With DFT (r2SCAN), we obtain for Ba$_{4}$Sn$_{3}$O$_{10}$ in I4/mmm, No. 139 a formation enthalpy of -2.53 eV atom⁻¹.
With SevenNet-l3i5 (machine-learned potential), we obtain for La2S2HF in P-6m2 a mean atomic volume of 19.1 Å^3/atom.
With PET-OMat-S (machine-learned potential), we obtain for chalcopyrite CuInSe2 in I-42d (+2.4% biaxial strain in the (110) plane, other dimensions held) (remark: without LO-TO splitting) a maximum zone-center phonon frequency (no LO-TO splitting) of 183 cm⁻¹. In experiments on unstrained CuInSe2 (I-42d), the highest zone-centre phonon is 212 cm⁻¹ (unpolarised far-infrared reflectivity).
With DFT (LDA), we obtain for Hf$_{5}$Pt$_{3}$ in P$\bar{4}$m2, No. 115 (+2% [001] uniaxial strain) a theoretical band gap of 0.00 eV.
Calculations on Na$_{2}$Tl$_{2}$Se$_{5}$S in Cm, No. 8 with PET-MAD-S 1.6 (machine-learned potential) (remark: doubtful: it relaxed to a cell whose proportions differ from the given one's by over 8%) yield a formation enthalpy of -0.54 eV atom⁻¹.
Calculations on Zr$_{3}$TeS$_{3}$Se$_{2}$ in Cm, No. 8 with DFT (LDA) yield an electronic density of states near the Fermi level (within about 0.4 eV) of 0.213 states/eV per atom and a formation energy referenced to the Cm phases of Zr$_{3}$S$_{4}$Se$_{2}$ and Zr$_{3}$Te$_{4}$Se$_{2}$ of 11.13 meV atom⁻¹.
With DFT-PBEsol, we obtain for In$_{4}$As$_{3}$Sb in R3m, No. 160 a formation enthalpy of -0.15 eV atom⁻¹.
Calculations on WGa$_{2}$ in Cmcm, No. 63 (using the WAl$_{2}$ cell parameters) with DFT-PBEsol yield a minimum optical phonon frequency ω$_{min}$ at the Γ point (imaginary modes negative) of 100.1 cm⁻¹.
Calculations on Sc$_{2}$InAlN$_{4}$ in P4mm, No. 99 with DFT (r2SCAN) yield a m$_{e}$* of 0.31 m0.
With optB86b-vdW, we obtain for HfZrLiAg in P4mm, No. 99 (remark: doubtful) an average electron speed at the Fermi level of 4.400 10⁵ m/s.
With DFT (r2SCAN), we obtain for FeCN$_{2}$ in R$\bar{3}$m, No. 166 a formation enthalpy of 0.02 eV atom⁻¹.
Calculations on chalcopyrite CuBSe$_{2}$ (under biaxial strain of +1.5% in the (001) plane, other dimensions fixed) with HSE12 yield a theoretical band gap of 2.73 eV.
Calculations on CaIn$_{2}$O$_{4}$ in Fd$\bar{3}$m, No. 227 (using the CaY$_{2}$O$_{4}$ cell parameters) with DFT-PBEsol yield a minimum optical phonon frequency ω$_{min}$ at the Γ point (imaginary modes negative) of 94.49 cm⁻¹, an ε$_{∞}$ (isotropic average) of 4.235, a mean long-wavelength refractive index of 2.058 and a signed birefringence (n$_{ε}$ − n$_{ω}$) of 0.000.
Calculations on CaRuGa$_{2}$ in P4/mmm, No. 123 with hybrid DFT (HSE06) yield a minimum optical phonon frequency ω$_{min}$ at the Γ point (imaginary modes negative) of 143.2 cm⁻¹.
With SevenNet-0 (machine-learned potential), we obtain for Hf$_{3}$C$_{2}$F in P$\bar{3}$m1, No. 164 (remark: without LO-TO splitting) a maximum zone-center phonon frequency (no LO-TO splitting) of 583 cm⁻¹.
With DFT-PBEsol, we obtain for In$_{2}$Ga$_{2}$AlP$_{5}$ in Imm2, No. 44 a direction-averaged hole mass m$_{h}$ (harmonic mean) of 0.215 m0, a Hill-averaged shear modulus G$_{H}$ of 41.75 GPa, a Young's modulus (Voigt–Reuss–Hill average) of 106.1 GPa, a frequency of the highest optical mode at Γ in the computed cell of 424.8 cm⁻¹, a formation energy referenced to the Imm2 phases of Ga$_{4}$AlP$_{5}$ and In$_{4}$AlP$_{5}$ of 8.677 meV atom⁻¹ and a Poisson's ratio (Voigt–Reuss–Hill average) of 0.271.
Calculations on CdH4O2BrCl in Cm (on the lattice of MgH4O2BrCl) with DFT-PBEsol yield an avg. NN distance r$_{NN}$ of 1.380 Å and a mean distance between the cadmium site and the 2 closest atoms of 2.237 Å.
Calculations on EuZn$_{3}$In in I4mm, No. 107 with DFT (r2SCAN) yield a minimum optical phonon frequency ω$_{min}$ at the Γ point (imaginary modes negative) of 38.09 cm⁻¹.
Calculations on RbSrIrH$_{6}$ in F$\bar{4}$3m, No. 216 with DFT (r2SCAN) yield a total (electronic + ionic) dielectric constant of 8.5.
Calculations on CsCl-type PdCu (biaxial ε$_{∥}$ = -1%, (111) plane) with MEAM (force field) yield a minimum optical phonon frequency ω$_{min}$ at the Γ point (imaginary modes negative) of 168.4 cm⁻¹.
With DFT-PBEsol, we obtain for Al$_{4}$NAsSb$_{2}$ in R3m, No. 160 an electronic density of states near the Fermi level (within about 0.2 eV) of 0.126 states/eV per atom.
Calculations on Ru2NiPtO8 in Immm (on the lattice of Ru2PdPtO8) with hybrid DFT (HSE06) yield a total magnetic moment per atom of 0.17 μ_B/atom.
With GW (G0W0@r2SCAN), we obtain for Ba$_{3}$SSe$_{2}$ in Immm, No. 71 a theoretical band gap of 3.36 eV.
With hybrid DFT (HSE06), we obtain for Al$_{5}$N$_{2}$P$_{2}$Sb in R3m, No. 160 (+2.25% [11$\bar{2}$0] uniaxial strain, lateral dimensions fixed) (remark: doubtful) an electronic density of states near the Fermi level (within about 0.2 eV) of 0.124 states/eV per atom.